First-principles data

We ran r2SCAN+rVV10 on GaGeTe [R-3m] (remark: without LO-TO splitting) and found that its highest zone-center phonon is 297 cm-1. Experiment gives it a highest zone-centre phonon of 296 cm⁻¹ (alpha, trigonal layered, 300 K, Raman scattering).